Calculated properties

According to HISS, Ga6P2As3Sb [Pmm2, #25] has a calculated widest band gap in the vicinity of the Fermi level of 1.427 eV and a calculated HOMO-LUMO gap of 1.427 eV.
According to GGA-PBEsol, Ir8Ni3 [C2/m, #12] has an average volume per atom of 13.2 Å^3/atom.
According to r2SCAN+SOC, Nb2VMo [F-43m, #216] has a density of states N(E) averaged over approximately EF ± 0.4 eV of 1.172 states/eV per atom.
At the BEEF-vdW level, the (11-20) surface of Hf2CSb [P63/mmc] (8.4 Å film) shows a workfunction of 4.25 eV.
At the r2SCAN meta-GGA level, Cd substituting for Ti in TiPd2 [I4/mmm, #139] (20% Cd substitution) shows a density of states N(E) averaged over approximately EF ± 0.4 eV of 0.624 states/eV per atom.
At the r2SCAN+rVV10 level, Pb substituting for Fe in iron(III) fluoride [I41/amd, #141] (1 out of 8) shows a M_tot per cell of 4 μB and a maximum spin magnetic moment on a single atom of 4.164 μB.
According to HSE06 hybrid DFT, the AgMnO2(100) surface [C2/m, #12] (10.7 Å thin film) (remark: not the ground state) has a nearest-neighbor distance averaged over all atoms of 1.950 angstrom, a vertical distance between the film's topmost and bottommost nuclei of 9.179 angstrom and a minimum atomic pair distance r_min of 1.885 angstrom.
At the DFT-LDA level, MoCr8 [I4/mmm, #139] shows a density of states N(E) averaged over approximately EF ± 0.2 eV of 0.715 states/eV per atom.
According to mTASK, a neutral Bi vacancy in KP2BiS6 [P21, #4] (periodic cell with 40 atoms) has a calculated widest band gap in the vicinity of the Fermi level of 2.371 eV and a calculated HOMO-LUMO gap of 0.781 eV. In experiments on undoped KP2BiS6 (P21), the band gap is 2.3 eV (powder, 295 K, UV-vis diffuse reflectance).
According to GGA-PBEsol, Te substituting for Br in Ba2P7Br [P21/m, #11] (1 out of 4) has a calculated widest band gap in the vicinity of the Fermi level of 1.016 eV and a calculated HOMO-LUMO gap of 0.000 eV.
At the evGW0@PBEsol level, LiNbCoAl [F-43m] shows a calculated band gap of 0.51 eV.
According to HSE06 hybrid DFT, a neutral native Ga interstitial in Ga3NP2 [I-4m2, #119] (periodic cell with 30 atoms) (remark: doubtful) has a calculated widest band gap in the vicinity of the Fermi level of 0.529 eV.
According to SevenNet-l3i5 (machine-learned potential), GdNi4As2 [P42/mnm] has a B0 of 145 GPa.
At the optB88-vdW level, the Ir5Rh4(100) surface [I4/mmm, #139] (16.1 Å thin film) (remark: doubtful: it includes the strain energy of another functional's geometry) shows an E_surf of 2.85 J/m2.
According to PET-OMat-S (machine-learned potential), Ca3Au6Si2Ge4 [Fmm2, #42] has an average volume per atom of 20.6 Å^3/atom.
According to SOGGA, the (11-20) surface of RbRuF6 [R-3m] (11.7 Å film) has a maximum spin magnetic moment on a single atom of 2.068 μB.
At the GGA-PBEsol level, Mg substituting for Mo in beta-molybdenum diboride [R-3m, #166] (1 out of 8) shows an energy of substitution of 1.80 eV.
According to r2SCAN meta-GGA, Ca3MgO4 [Cmmm] has a unit cell dimension a of 6.602 angstrom, a unit-cell edge length b of 9.329 angstrom and a lattice parameter c of 3.302 angstrom.
At the HISS+SOC level, Ti2Ta2C3 [P-1, #2] shows a density of states N(E) averaged over approximately EF ± 0.4 eV of 0.242 states/eV per atom.
According to GGA-PBEsol, the TiNbSb(100) surface [P4/nmm, #129] (8.8 Å thin film) has a workfunction of 3.81 eV.
According to rev-vdW-DF2, Hg substituting for In (site 1 of 4) in In4Al3P6As [R3m, #160] (1 out of 12) (remark: doubtful: it includes the strain energy of another functional's geometry) has an energy of substitution of 1.42 eV.
According to GGA-PBEsol, ordered GaP0.5As0.5 [P4/mmm, #123] has an average volume per atom of 17.6 Å^3/atom.
According to DFT-LDA, neutral interstitial F in zinc blende ZnPo (Zn-rich environment, 32 atoms per supercell) has a ΔEf of -2.33 eV.
At the r2SCAN meta-GGA level, a neutral Cr vacancy in MgCrGaS4 [Imma, #74] (periodic cell with 28 atoms) shows a maximum spin magnetic moment on a single atom of 2.873 μB.
At the r2SCAN meta-GGA level, Cu3SbS4 [Fmm2, #42] shows an average volume per atom of 19.4 Å^3/atom. Experimentally, Cu3SbS4 (I-42m) has a volume of 19.49 Å³/atom (diffraction).
According to GGA-PBEsol, Au3In4Sb2 [Immm, #71] has a polycrystalline shear modulus in the Voigt-Reuss-Hill approximation of 13.94 GPa, a polycrystalline Young's modulus (Hill) of 39.41 GPa, a polycrystalline Poisson's ratio ν (Hill average) of 0.413, a polycrystalline P-wave velocity of 3.088 km/s, a transverse elastic wave velocity in the polycrystal of 1.188 km/s and a θD^el of 138.8 K.
According to GGA-PBEsol, the MnCo2Al(110) surface [Fm-3m, #225] (9.9 Å thin film) has a magnetization M of 1.05 μ_B/atom.
According to PBEsol+DMFT, Mn4CrSe8 [R-3m, #166] has a largest screened d-shell local moment in the paramagnetic phase of 4.144 μB and a max. d-shell μ_inst of 4.229 μB.
According to vdW-DF, La substituting for Y (9-fold site) in Y2I3 [C2/m, #12] (1 out of 12) (remark: doubtful: it includes the strain energy of another functional's geometry) has an energy of substitution of 0.03 eV.
At the GW (G0W0 from r2SCAN) level, BaAu2SnSe2S2 [C2, #5] shows a calculated band gap of 2.04 eV.
At the LAK level, Br substituting for O (site 1 of 4) in monoclinic barium orthotitanate (1 out of 16) shows a M_tot per cell of 1 μB and a maximum spin magnetic moment on a single atom of 0.598 μB.
According to r2SCAN meta-GGA, the Pt5Ni4(110) surface [I4/mmm, #139] (11.3 Å thin film) has a magnetization M of 0.65 μ_B/atom.